{"formula": "tetragonal BiOCl", "sg": "No. 129", "case": "uniaxial strain ∥ [001]: +1%", "xc": "PBE+D3(BJ)", "mean transverse strain [%]": -0.173}
{"formula": "wurtzite BP", "sg": "P63mc", "xc": "DFT-LDA", "density [g/cm³]": 3.048, "mean distance to the nearest neighbour [Å]": 1.943, "lattice constant a [Å]": 3.164, "lattice constant c [Å]": 5.251, "mean distance from the B site to its 4 nearest neighbours [Å]": 1.948, "experimental value": "BP (cubic, F-43m): density 2.97 g/cm³ (theoretical density)"}
{"formula": "Au", "sg": "No. 225", "xc": "DFT-LDA", "density of states within about 0.2 eV of the Fermi level [states/eV per atom]": 0.269, "mean Fermi velocity [10⁵ m/s]": 14.01, "shear modulus (Hill average) [GPa]": 26.85, "Young's modulus (Hill average) [GPa]": 76.70, "elastic constant C11 [GPa]": 193.3, "elastic constant C12 [GPa]": 170.8, "experimental value": "shear modulus 27.6 GPa, Young's modulus 80 GPa (fcc, 293 K), C11 192.9 GPa (fcc, single crystal, 298 K), C12 157 GPa (fcc, single crystal, 298 K)"}
{"formula": "Hf3Ge3N8", "sg": "R3", "xc": "GGA-PBE", "mean electron mass [electron masses]": 0.32}
{"formula": "VPtTe4", "sg": "P2/m", "xc": "DFT-LDA", "density of states within about 0.2 eV of the Fermi level [states/eV per atom]": 0.658, "spin polarisation near the Fermi level [%]": 47.30, "largest spin moment on one atom [μB]": 1.409}
{"formula": "Y2ScInN4", "sg": "P2/m", "xc": "r²SCAN", "bulk modulus [GPa]": 180}
{"formula": "InAlO3", "sg": "No. 167", "xc": "PBE+D3", "hole mass (harmonic mean over directions) [m_e]": 1.826}
{"formula": "cubic CdS", "sg": "No. 216", "case": "-3% (001) biaxial strain, out-of-plane dimension fixed", "xc": "HSE", "computed band gap [eV]": 2.32, "experimental value": "unstrained CdS (F-43m): band gap 2.5 eV"}
{"formula": "Hg6Si2O7", "case": "atomically thin sheet, ε = +2.4% along the shortest lattice translation, zero transverse strain", "xc": "DFT-LDA", "electron affinity [eV]": 2.97}
{"formula": "GaSc4N5", "sg": "No. 160", "xc": "PET-OMat-S (machine-learned potential)", "energy of formation [eV per atom]": -1.40}
{"formula": "CrCTe", "sg": "Pmn21", "xc": "r²SCAN", "density of states within about 0.2 eV of the Fermi level [states/eV per atom]": 0.306, "spin polarisation near the Fermi level [%]": 70.71, "largest spin moment on one atom [μB]": 2.706}
{"formula": "W2MoReSe8", "sg": "No. 25", "xc": "GFN1-xTB (tight binding)", "remark": "doubtful: it relaxed to a cell whose proportions differ from the given one's by over 8%", "density of states within about 0.4 eV of the Fermi level [states/eV per atom]": 0.245, "shear modulus (Hill average) [GPa]": 27.14, "Young's modulus (Hill average) [GPa]": 68.14, "Poisson's ratio (Hill average)": 0.256}
{"formula": "GaAs", "sg": "No. 166", "xc": "WC", "remark": "doubtful: it includes the strain energy of another functional's geometry", "energy relative to the zinc blende structure [meV/atom]": 135.0}
{"formula": "VNi3Te8", "case": "sheet", "xc": "r²SCAN", "remark": "not the ground state", "density of states within about 0.2 eV of the Fermi level [states/eV per atom]": 0.510, "spin polarisation near the Fermi level [%]": 34.32, "largest spin moment on one atom [μB]": 1.622}
{"formula": "Mg2LaCo9", "sg": "No. 166", "xc": "GGA-PBE", "remark": "doubtful", "net moment [μB per atom]": 1.05}
{"formula": "pre-perovskite PbTiO3", "xc": "PET-OMat-S (machine-learned potential)", "volume [Å³ per atom]": 15.4, "experimental value": "volume 14.65 Å³/atom (293 K, diffraction)"}
{"formula": "Zn2HfGeO6", "sg": "R3", "xc": "SevenNet-l3i5 (machine-learned potential)", "bulk modulus [GPa]": 190}
{"formula": "TiS2", "case": "atomically thin sheet", "xc": "revPBE", "ionization potential [eV]": 5.79}
{"formula": "CaZnNI", "sg": "R3m", "xc": "GGA-PBE", "volume [Å³ per atom]": 19.9}
{"formula": "Fe6CoPt", "sg": "No. 123", "case": "(100) biaxial strain, ε = -0.8%", "xc": "PET-OMat-S (machine-learned potential)", "energy relative to the unstrained cell [meV/atom]": 1.575, "mean in-plane stress, positive in tension [GPa]": -2.601}
{"formula": "HfSnS2Se2", "sg": "No. 156", "case": "(0001) biaxial strain, ε = -3.6%", "xc": "PBE+D3(BJ)", "strain normal to the (0001) plane [%]": 1.922}
{"formula": "rutile GeO2", "xc": "GGA-PBE", "bulk modulus [GPa]": 202, "experimental value": "bulk modulus 259 GPa (tetragonal)"}
{"formula": "WSe3", "sg": "P4/nmm", "xc": "revTPSS", "computed band gap [eV]": 0.00}
{"formula": "NaHg2", "sg": "No. 191", "xc": "GGA-PBEsol", "lattice constant a [Å]": 5.065, "lattice constant c [Å]": 3.152, "density [g/cm³]": 10.06, "mean distance to the nearest neighbour [Å]": 3.000, "experimental value": "a = 5.029, c = 3.23 Å (modified AlB2 type), density 9.94 g/cm³ (modified AlB2 type)"}